DFT results

orthorhombic Mg₃Ag₅ intermetallic (C222, no. 21) | DFT-PBEsol | E_f: -0.20 eV/atom
monoclinic TiTaGeSi₃(1 0 0) surface (C2, no. 5), film thickness 4.3 Å | DFT-PBE | mean nearest-neighbor separation: 2.536 angstrom | film thickness (nucleus to nucleus): 2.646 angstrom | smallest interatomic separation: 2.479 angstrom
monoclinic Mg₂GeSiN₄ (P2₁, no. 4), Ga at the Si position (Ga(Si)), 1/4 substitution | DFT-PBEsol | energy of substitution: 4.17 eV
chalcopyrite ZnGeAs2 (I-42d) | SevenNet-l3i5 (machine-learned potential) | volume per atom: 23.6 Å3/atom; vs experiment: volume 22.40 Å³/atom (diffraction)
wurtzite ZnO(10-10) surface, film thickness 5.6 Å | SevenNet-0 (machine-learned potential) | γ_surf: 0.75 J/m2
2H-SiC, Al at the Si position (Al(Si)), 5.56% Al-doped, under -0.5% (0001) epitaxial strain | DFT-PBEsol | a-axis lattice constant: 3.062 angstrom | c-axis length: 5.083 angstrom | mean dopant–neighbour distance over the 4 closest atoms: 1.974 angstrom | relative change in volume per atom: 0.534 %
zinc-blende AlN(1 1 0) surface, film thickness 10.8 Å | MS2 | conduction band minimum below the vacuum level: 2.75 eV; vs experiment: AlN (phase not stated): electron affinity 1.9 eV (clean surface, approximate)
Y2Sc2Si3 (P-6m2) | DFT-r2SCAN (remark: without LO-TO splitting) | highest phonon wavenumber at q = 0 (without LO–TO splitting): 358 cm-1
Ta2O5 (Cmmm), neutral O vacancy (site 2 of 3), under -1% of biaxial strain in the (001) plane, 28-atom cell | DFT-PBEsol | average displacement of first-nearest-neighbor atoms away from the defect site: -0.044 angstrom | largest displacement of a host atom: 0.247 angstrom
monoclinic SnPt₂S₂Se₄ (C2, no. 5), freestanding sheet, 1 layer thick | r2SCAN+D3(BJ) | mean nearest-neighbor separation: 2.465 angstrom | geometric thickness (center to center of the outermost atoms): 2.890 angstrom | a-axis lattice constant: 6.345 angstrom | cell parameter along the b axis: 11.01 angstrom
rhombohedral La₄Zr₃O₁₂ (lanthanum zirconium oxide) (R-3, no. 148) | DFT-PBE (remark: doubtful: it includes the strain energy of another functional's geometry) | E_f: -3.51 eV/atom
triclinic InGa₂Al₃As₄P₂ (P1, no. 1) | DFT-PBEsol | volume per atom: 22.8 Å3/atom